Calculated properties

MgO2 in Pa-3; GAM; calculated electronic band gap 4.15 eV [experiment: MgO2 (Pa-3): optical gap = 4.41 eV (nanostructure, UV-Vis absorption)]
aluminum tetraoxycarbide (Al₄CO₄) in Cmc2₁, no. 36; MS-PBEl; calculated electronic band gap 4.32 eV
CdK₂Br₂Cl₂ in C2/m, no. 12, -2.25% biaxial strain in (001), no Poisson relaxation; GGA-PBEsol; calculated electronic band gap 3.26 eV
Hg₂ZrHf in P4mm, no. 99; HSE06 hybrid DFT; calculated electronic band gap 0.00 eV
Al₂InSe₃ in C2/m, no. 12; HSE06+D3(BJ); calculated electronic band gap 2.02 eV
Al₂Fe₂La₂C in C2/m, no. 12, under biaxial strain of +1.6% in the (001) plane; GGA-PBEsol; calculated electronic band gap 0.00 eV
AgCsS in P6₃/mmc, no. 194; GGA-PBEsol; calculated electronic band gap 0.49 eV
ZrKCsF₆ in P312, no. 149, -4.5% biaxial strain in (101̄0), no Poisson relaxation; LAK; calculated electronic band gap 7.37 eV
titanium dioxide-II in Pbcn, no. 60, shear strain of +1.8% between the [001] and [100] directions; GGA-PBEsol; calculated electronic band gap 2.65 eV [experiment: TiO2 (Pbcn): optical gap = 3.18 eV (nanostructure, roughly, taken as an indirect gap, at an unstated temperature, by EELS and diffuse reflectance, on a nanocrystalline powder)]
ZnGa₆La in P4/mmm, no. 123; HISS; calculated electronic band gap 0.00 eV
Cd₃Mg₂SSe₄ in R3m, no. 160, under biaxial strain of -0.75% in the (0001) plane; r²SCAN0; calculated electronic band gap 2.96 eV
GaIrV in P6̄2m, no. 189; r2SCAN meta-GGA; calculated electronic band gap 0.00 eV
ScRhZn3Cd in R3m; WC; calculated electronic band gap 0.28 eV
Hf4CN in Cmmm; MS1; calculated electronic band gap 0.00 eV
BeKAs in P6̄m2, no. 187, keeping the KBeP lattice; QSGW; calculated electronic band gap 2.04 eV
In₄P₂NSb in Pmm2, no. 25; GGA-PBEsol; calculated electronic band gap 0.00 eV
AlHf₂N in C2/m, no. 12; HISS; calculated electronic band gap 0.00 eV
ScMgSe₂ in P4/mmm, no. 123; HSE06 hybrid DFT; calculated electronic band gap 0.00 eV
aluminum arsenate (AlAsO₄) in I4̄, no. 82, under biaxial strain of +1% in the (001) plane; GGA-PBEsol; calculated electronic band gap 4.51 eV
ZnCd₂MgTe₄ in P4̄2m, no. 111; HSE06 hybrid DFT; calculated electronic band gap 2.01 eV
ilmenite-type sodium manganese trichloride, under biaxial strain of -3% in the (112̄0) plane; DFT-LDA; calculated electronic band gap 1.90 eV
NbYP₂ in R3̄m, no. 166; HSE06 hybrid DFT; calculated electronic band gap 0.00 eV
RhAg2Zn4 in I4/mmm; LAK; calculated electronic band gap 0.00 eV
GaInN₂ in P4̄m2, no. 115, under biaxial strain of +2% in the (100) plane; SCAN0; calculated electronic band gap 1.95 eV [experiment: In0.5Ga0.5N (alloy, wurtzite, P63mc): band gap = 1.75 eV (film, 295 K, optical absorption)]
AsNO in P3₂, no. 145, keeping the PNO lattice; HSE06 hybrid DFT; calculated electronic band gap 4.39 eV
WO3 in Pm-3m, +1.2% biaxial strain in the (111) plane; HSE06 hybrid DFT; calculated electronic band gap 1.70 eV [experiment: unstrained WO3 (P21/c): band gap = 2.8 eV (approximate)]
HfSiSe in P4/nmm; HSE06 hybrid DFT; calculated electronic band gap 0.00 eV
NbRb₃SeTe₃ in R3m, no. 160, +2.4% biaxial strain in (0001), no Poisson relaxation; GW (G0W0@r²SCAN); calculated electronic band gap 2.75 eV
1T-tantalum ditelluride in P3̄m1, no. 164; r²SCAN-L; calculated electronic band gap 0.00 eV [experiment: TaTe2 (C2/m): band gap = 0 eV (metallic, no gap)]
BeAu2SiTe4 in I-4, on the lattice of BeAg2SiTe4; WC; calculated electronic band gap 0.00 eV
rocksalt lutetium monoselenide in Fm3̄m, no. 225; N12 (remark: doubtful: it relaxed to a cell whose proportions differ from the given one's by over 8%); calculated electronic band gap 0.00 eV
B₃AlP₃As in Amm2, no. 38, at 3 gigapascals; HSE06 hybrid DFT; calculated electronic band gap 0.40 eV